[vdW-DF2] CsSbS₂ [P2₁/c, #14]: V/N = 37 Å³/atom [observed: volume = 32.64 Å³/atom (diffraction)]